Simulation summary

## monoclinic MgSi2Se5 (No. 12)
r2SCAN+rVV10 results
calculated band gap: 1.96 eV

## ordered lithium ferrite (LiFe5O8)
r2SCAN+U results
calculated band gap: 2.13 eV
experiment: Li0.5Fe2.5O4 (alloy): optical gap 2.4 eV (absorption edge, (111) epitaxial film on sapphire)

## rhombohedral manganese iron oxide MnFeO3 (No. 146)
DFT (r2SCAN) results
calculated band gap: 0.00 eV

## tetragonal beryllium selenate (BeSeO4) (No. 82)
hybrid DFT (HSE06) results
calculated band gap: 6.56 eV

## tetragonal V-Fe-Zn compound V3Fe5Zn2 (No. 129)
DFT (r2SCAN) results
calculated band gap: 0.00 eV

## Zn2PN3 (Cc)
DFT (r2SCAN) results
calculated band gap: 3.03 eV
experiment: Zn2PN3 (Cmc21): optical gap 3.7 eV (at an unstated temperature, by diffuse reflectance spectroscopy, on a powder)

## cubic mercury cadmium telluride HgCd3Te4 (No. 215)
HSE06 with spin-orbit coupling results
calculated band gap: 0.82 eV
experiment: Cd0.75Hg0.25Te (alloy, F-43m): optical gap 1.15 eV (film, electrodeposited as x = 0.72, annealed at 300 C with Hg loss, optical absorption)

## monoclinic Co4Fe8V3O18(PO4)3 (No. 5)
r2SCAN+U results
calculated band gap: 0.97 eV

## cubic germanium disulfide (GeS2) (No. 227)
DD-r2SCANH with spin-orbit coupling results
calculated band gap: 1.18 eV
experiment: GeS2 (amorphous, glass): optical gap 3.2 eV (approximate)

## triclinic nickel vanadium oxide Ni3VO5 (No. 2)
r2SCAN+U results
calculated band gap: 0.69 eV

## monoclinic barium cobalt indium oxide BaCoInO4 (No. 11)
r2SCAN+U results
calculated band gap: 1.89 eV

## triclinic K8SrCaW4ReO20(AsO4) (No. 1), start: r²SCAN
GW (G0W0 from r2SCAN) results
calculated band gap: 6.13 eV